Simulation summary

[r2SCAN+rVV10] trigonal CsBa6TiRu4O18 (#164): volume = 15.6 Å³/atom
[DFT (r2SCAN)] CaCu5Al7 (Imm2): volume = 14.7 Å³/atom
[r2SCAN+rVV10] PbMg6Se8 (Fm-3m): volume = 21.9 Å³/atom
[DFT (r2SCAN)] HoBiIn2O6 (Pmc21): volume = 13.2 Å³/atom
[HSE06+D3] TlInO2(OH)2 (P21/c): volume = 10.4 Å³/atom
[DFT (r2SCAN)] trigonal PbBAsO5 (#144): volume = 12.8 Å³/atom
[r2SCAN+rVV10] zircon-type hafnium orthosilicate: volume = 10.7 Å³/atom; vs lab value: volume 10.73 Å³/atom (diffraction)
[DFT (PBEsol)] Ta3AuC2Sb (P21/m): volume = 14.9 Å³/atom